BaPbZr2O6 (Amm2) / LDA (remark: doubtful: it includes the strain energy of another functional's geometry) / E_f: -3.2 eV atom⁻¹
H3Cu2O3Br (R-3m) / SevenNet-l3i5 (machine-learned potential) / E_f: -0.7 eV atom⁻¹ [measured: CuBr2(Cu(OH)2)3 (phase not stated): formation enthalpy = -378.1 kcal/mol, or -0.9109 eV/atom (single crystal, 298 K)]
ilmenite-type LiNbO3 (R-3) / PBE / E_f: -2.6 eV atom⁻¹ [measured: LiNbO3 (rhombohedral, R3c): formation enthalpy = -1342 kJ/mol, or -2.782 eV/atom (powder, 298 K, oxide melt solution calorimetry with thermochemical cycle)]
NbTaZr2Si4 (Pmmm) / PBE (remark: doubtful: it includes the strain energy of another functional's geometry) / E_f: -0.4 eV atom⁻¹